DFT results

- tetragonal Sr2OSe (#129): HSE mean atomic volume 24.9 Å3/atom
- hexagonal PbCdSe2 (#186), uniaxial strain ε = -1.5% along [11-20]: LDA mean atomic volume 28.7 Å3/atom
- orthorhombic Mn4PtPdNi2 (#65), under 10 GPa: PET-OMat-S (machine-learned potential) mean atomic volume 11.6 Å3/atom
- hexagonal RbVBr3 (#194), uniaxial strain ε = -0.75% along [1-100]: r²SCAN mean atomic volume 30.9 Å3/atom [expt.: unstrained RbVBr3 (P63/mmc): volume = 29.85 Å³/atom (diffraction)]
- rhombohedral MoCo (#166): N12 (remark: not the ground state) mean atomic volume 12.9 Å3/atom
- orthorhombic Sn5Pb2Si3 (#44), (001) biaxial strain, ε = +0.5%: GGA-PBEsol mean atomic volume 30.9 Å3/atom
- K2NiF4-type calcium orthogermanate: r²SCAN mean atomic volume 11.7 Å3/atom [expt.: Ca2GeO4 (Pnma): volume = 14.46 Å³/atom (295 K, diffraction)]
- orthorhombic InAl4PAs4 (#44): r2SCAN-L mean atomic volume 23.4 Å3/atom
- hexagonal RbHfBr3 (#194): SevenNet-0 (machine-learned potential) mean atomic volume 32.6 Å3/atom
- orthorhombic CH4N2Se (#18), under 1 GPa: HSE06+D3 mean atomic volume 11.0 Å3/atom
- trigonal In2Al4P3Bi3 (#156): GGA-PBEsol mean atomic volume 27.4 Å3/atom
- tetragonal carbon diselenide (#136), 0.5 GPa, relaxed from P42/mnm: rVV10 mean atomic volume 28.0 Å3/atom
- LuPt2Al2 (P4/nmm), +2% uniaxial strain along [110]: GGA-PBEsol mean atomic volume 17.7 Å3/atom
- rhombohedral LuAsO3 (#160): MACE-MPA-0 (machine-learned potential) mean atomic volume 16.6 Å3/atom
- monoclinic carbon disulfide (#15): PET-OMAD-S+D3(BJ) (machine-learned potential) mean atomic volume 23.3 Å3/atom
- TiTeSe2 (Pm), +1.2% uniaxial strain along [100]: rev-vdW-DF2 mean atomic volume 23.2 Å3/atom
- trigonal PbP2O6F2 (#147): rev-vdW-DF2 mean atomic volume 14.1 Å3/atom
- In2Se (P-3m1): GGA-PBEsol mean atomic volume 26.2 Å3/atom
- monoclinic Cd2Zr3O8 (#12), (010) biaxial strain, ε = +1.5%: HSE mean atomic volume 14.5 Å3/atom
- cubic As4GeS8 (#216), under 4.5 GPa: rSCAN mean atomic volume 20.8 Å3/atom
- monoclinic Fr4Mg2TeSe3 (#8): r²SCAN mean atomic volume 41.2 Å3/atom
- BI3 (P63/m), at 6 GPa: HSE06+D3 mean atomic volume 28.5 Å3/atom [expt.: BI3 (P63/m) at ambient pressure: volume = 38.48 Å³/atom (diffraction)]
- orthorhombic Hf2PdN (#63): MACE-MPA-0 (machine-learned potential) mean atomic volume 14.9 Å3/atom
- tetragonal Ca2AuGaSe4 (#121): r²SCAN mean atomic volume 29.6 Å3/atom